RbVBr3 (rubidium vanadium bromide) (P63/mmc) by DFT (r2SCAN) → atomic volume 31.0 Å3/atom [experiment: volume 29.85 Å³/atom (diffraction)]
RhCo (P4mm) by DFT (PBEsol) → atomic volume 12.1 Å3/atom